Simulation summary

Mn3Ir5 in Cmmm; r2SCAN; average volume per atom 13.8 A^3/atom
Ca(N3)2 in Fddd; r2SCAN; average volume per atom 13.2 A^3/atom
tetragonal SnVRh2 in I4/mmm, #139; r2SCAN; average volume per atom 15.2 A^3/atom [measured: volume = 15.04 Å³/atom (diffraction)]
orthorhombic GaLa3O6 in Cmc21, #36; r2SCAN; average volume per atom 15.8 A^3/atom
α-Ga4GeO8 in C2/m; r2SCAN; average volume per atom 10.8 A^3/atom [measured: volume = 10.84 Å³/atom (diffraction)]
monoclinic Nb2LiO5 in C2/m, #12; HSE06; average volume per atom 11.6 A^3/atom
rhombohedral AlFe5Mn2 in R-3m, #166; r2SCAN; average volume per atom 12.6 A^3/atom
chalcopyrite Ga2AsP; HSE06+D3; average volume per atom 20.8 A^3/atom
monoclinic BeCd2Te3 in Cc, #9; r2SCAN+rVV10; average volume per atom 29.9 A^3/atom
ScRh3B in Pm-3m; r2SCAN; average volume per atom 13.7 A^3/atom [measured: volume = 13.56 Å³/atom (diffraction)]
trigonal thallium molybdate; r2SCAN+rVV10; average volume per atom 19.0 A^3/atom [measured: volume = 19.68 Å³/atom (350 K, diffraction)]
keatite (SiO2) in P43212; r2SCAN; average volume per atom 13.6 A^3/atom [measured: volume = 13.22 Å³/atom (293 K, diffraction)]
trigonal Sb2Se in P-3m1, #164; rev-vdW-DF2; average volume per atom 29.0 A^3/atom
Heusler AlHfNi2 in Fm-3m, #225; r2SCAN; average volume per atom 13.8 A^3/atom
ZrNbB4 in P6/mmm; r2SCAN; average volume per atom 9.7 A^3/atom
monoclinic NiCo5 in C2/m, #12; r2SCAN; average volume per atom 10.7 A^3/atom